PBEsol gives the neutral Ge vacancy (V(Ge)) (site 3 of 3) in monoclinic SiGe in C2 (Ge-rich environment, 30 atoms per supercell) an energy of formation of 3.04 eV. r2SCAN+D3(BJ) predicts that V substituting for In in chalcopyrite CuInS2 in I-42d (1 in 8) has a computed widest gap in the density of states around E_F of 0.702 eV and a computed HOMO-LUMO energy gap ΔE_HL of 0.702 eV. Experimentally, undoped CuInS2 (I-42d) has a band gap of 1.5 eV (optical absorption and thermoreflectance). HISS predicts that an Al dopant on a Mg site (Al(Mg)) in tetragonal MgLa4Zn in P4/mmm (substitution level 1/4) has a density of states within about 0.4 eV of the Fermi energy of 0.987 states/eV per atom. PET-MAD-S 1.6 (machine-learned potential) predicts that orthorhombic Hf2ZnC(001) in Cmcm (4.5 Å slab) has a surface energy σ of 1.86 J/m². r2SCAN+rVV10 predicts that a neutral Ti-on-Zr antisite (Ti(Zr)) in tetragonal CrTi2ZrN4 in P4/mmm (32-atom supercell, elemental reference states) has an energy of formation of -0.48 eV. PBEsol predicts that monoclinic BaSn2O3(110) in C2/c (15.0 Å slab) has an IP of 4.48 eV. optPBE-vdW gives a neutral H interstitial in MnFe5CoNi in Immm (32-atom cell, from the pure elements) (remark: doubtful: it includes the strain energy of another functional's geometry) an energy of formation of 0.33 eV. r2SCAN+rVV10 gives orthorhombic Si2Te in Cmcm a density of states within about 0.2 eV of the Fermi energy of 0.085 states/eV per atom. LDA gives rhombohedral SnGe6Si in R3m a density of states within about 0.4 eV of the Fermi energy of 0.052 states/eV per atom. HISS predicts that a Cd dopant on a Mn site (Cd(Mn)) in tetragonal CsMnF4 in P4/n (substitution level 1/4) has a computed widest gap in the density of states around E_F of 4.514 eV, a computed HOMO-LUMO energy gap ΔE_HL of 4.514 eV, a M_tot per cell of 11 μB and a largest local spin magnetic moment μ_spin of 3.438 μB. PBEsol gives tetragonal ZrCuSi2(100) in P4/nmm (3.7 Å slab) a vacuum work function of 4.69 eV. mBEEF predicts that an In dopant on a Sn site (In(Sn)) (site 2 of 3) in monoclinic CaPd6Sn6 in C2/m (substitution level 1/12) has a density of states within about 0.4 eV of the Fermi energy of 0.407 states/eV per atom. vdW-DF-C09 predicts that orthorhombic CaAu2Zn5(010) in Immm (11.1 Å slab) has a vacuum work function of 3.51 eV. HSE06 predicts that tetragonal Fe3Co2Ni3(110) in P4mm (3.4 Å slab) has a computed electronic band gap of 0.00 eV. HSEsol gives a 2D slab of monoclinic HfPt4S2Se8 in Cm (2-layer) (remark: doubtful) an E_vac − E_CBM of 4.65 eV. HSE06@PBE predicts that tetragonal NaMgSb in P4/nmm has a computed electronic band gap of 1.60 eV. mBEEF gives the (11-20) surface of CaLaPTe in R3m (19.5 Å film) (remark: doubtful: it includes the strain energy of another functional's geometry) a surface energy σ of 0.86 J/m². r2SCAN predicts that rhombohedral BaPb3(0001) in R-3m (22.9 Å slab) has a vacuum work function of 3.07 eV. r2SCAN gives rhombohedral Mg3Zr2 in R-3m a lattice parameter a of 3.227 Å and a lattice constant c of 38.81 Å. N12 gives an Al dopant on a Nb site (Al(Nb)) in 2H-niobium(IV) selenide in P63/mmc (substitution level 1/8) (remark: doubtful: the cells may differ in a second way, such as a distortion that only some of them made, so their differences needn't come from the stated change) a density of states within about 0.4 eV of the Fermi energy of 0.687 states/eV per atom. AM05 gives a Cd dopant on an Au site (Cd(Au)) in orthorhombic AuCu in Pmma (substitution level 1/16) a density of states within about 0.4 eV of the Fermi energy of 0.288 states/eV per atom. LDA predicts that a 2D slab of monoclinic AuTlBr4 in C2/m (layer count 1) has an IP of 6.43 eV. PBEsol gives K substituting for Mo in MoP in P3m1 (1 in 18) a density of states within about 0.4 eV of the Fermi energy of 0.405 states/eV per atom. r2SCAN predicts that the (11-20) surface of RbCrVCl6 in P312 (6.2 Å film) has an IP of 5.56 eV.